| formula | symmetry | system | theory | remark | result | lab value |
|---|---|---|---|---|---|---|
| delafossite PtCoO2 | - | under +3.38% shear between [1-100] and [0001] | HSE06 | - | theoretical band gap 0.0 eV | unstrained PtCoO2 (delafossite 3R, R-3m): band gap 0 eV (metallic, no gap) |
| Sn6Si3C | R3m | - | PBEsol | - | electronic DOS in a window of about ±0.2 eV centered on the Fermi energy 0.124 states/eV per atom | - |
| CsScTe2 | Ama2 | - | HSE06 | - | theoretical lowest direct band-gap energy E_dir 2.474 eV | - |
| rhombohedral ScCuAl4Ge2 | R-3m | - | N12 | - | electronic DOS in a window of about ±0.2 eV centered on the Fermi energy 0.211 states/eV per atom | - |
| rhombohedral ordered Hg0.8Zn0.2Se | R-3m | - | r²SCAN | - | volumetric mass density 9.214 g/cm^3; mean nearest-neighbour distance 2.811 Å; a-axis length 3.994 Å; length of lattice vector c 49.41 Å; average Hg-site bond length (6 nearest neighbors) 2.868 Å | - |
| trigonal In7GaTe3Se5 | P3m1 | P = 1.5 GPa | r²SCAN+D3(BJ) | - | atomic volume 30 Å³ per atom | - |
| orthorhombic R-12 | Fdd2 | P = 1 GPa | PBEsol+D3 | doubtful | directionally averaged hole effective mass (harmonic mean) 7.944 m₀ | - |
| Ag2Cu7 | Immm | - | MACE-MPA-0 (machine-learned potential) | - | Hill-averaged shear modulus G_H 31.70 GPa; Young's modulus (Voigt–Reuss–Hill average) 86.90 GPa; Poisson's ratio ν_H in the Hill approximation 0.371; speed of sound (longitudinal, polycrystalline) 4.128 km/s; v_t (polycrystal) 1.871 km/s; Debye temperature Θ_D from the average sound velocity 264.0 K | - |
| KNiSbBr2Cl4 | C2 | - | PBEsol+SOC | - | maximum spin magnetic moment on a single atom 1.431 μ_B; max. abs. orbital moment on a single atom 0.133 μ_B | - |
| tetragonal Hf5Fe4Al | P4/mmm | - | LDA | - | E_form -0.4 eV atom⁻¹ | - |
| orthorhombic CrMnO2F2 | Cmmm | - | rVV10 | - | lowest ω_opt(Γ) (< 0 if imaginary) 23.15 cm-1 | - |
| ZrTiVN3 | P-3m1 | P-3m1 order with 33% unlike pairs | r²SCAN | - | electronic DOS in a window of about ±0.4 eV centered on the Fermi energy 0.534 states/eV per atom; total energy with respect to the P3m1-ordered phase -3.047 meV atom⁻¹ | - |
| tetragonal Ti2InSi | P4/mmm | - | PET-OMAD-S (machine-learned potential) | - | E_form -0.4 eV atom⁻¹ | - |
| cubic Fe7Al | Fm-3m | using the Ni7Al cell parameters | PBEsol+DMFT | - | largest local d moment surviving at long times in the paramagnet 1.036 μ_B; maximum short-time (τ = 0) d-shell moment 2.029 μ_B; quasiparticle mass enhancement factor m*/m_b 2.521 | - |
| tetragonal Pt4NiCu5 | P4/mmm | ε_biax = +2% in the (001) plane | TM | doubtful | electronic DOS in a window of about ±0.2 eV centered on the Fermi energy 1.039 states/eV per atom; spin polarisation in the vicinity of the Fermi level -23.16 %; maximum spin magnetic moment on a single atom 0.294 μ_B | - |
| TiTa2Mo | P4/mmm | - | r²SCAN | - | volumetric mass density 12.23 g/cm^3; mean nearest-neighbour distance 2.789 Å | - |
| orthorhombic La4ZnAg5 | Amm2 | - | PBEsol | - | E_form -0.3 eV atom⁻¹ | - |
| tetragonal LaFeIrGa2 | I-4m2 | - | vdW-DF-cx | - | magnetic moment 0.4 μB per atom | - |
| monoclinic Ce2Ru2Al2C | C2/m | -1.5% axial strain in the [100] direction | HSEsol | - | electronic DOS in a window of about ±0.2 eV centered on the Fermi energy 0.456 states/eV per atom; spin polarisation in the vicinity of the Fermi level 0.15 %; maximum spin magnetic moment on a single atom 0.940 μ_B | - |
| tetragonal Nb2Co3Al3 | P4mm | - | PBEsol | - | atomic volume 13 Å³ per atom | - |
| monoclinic Lu4Te3S4 | C2/m | - | PET-OMat-S (machine-learned potential) | - | Hill-averaged shear modulus G_H 22.76 GPa; Young's modulus (Voigt–Reuss–Hill average) 59.92 GPa; Poisson's ratio ν_H in the Hill approximation 0.316; speed of sound (longitudinal, polycrystalline) 3.497 km/s; v_t (polycrystal) 1.813 km/s; Debye temperature Θ_D from the average sound velocity 202.9 K | - |
| tetragonal Ba4PbO5 | I4/m | - | PBEsol | doubtful | electron effective mass 0.59 m₀ | - |
| TaCu | P21/m | - | PBEsol | doubtful: it relaxed to a cell whose proportions differ from the given one's by over 8% | incompressibility 193 GPa | - |
| monoclinic Bi5SnS5 | C2/m | - | LDA | - | E_form -0.2 eV atom⁻¹ | - |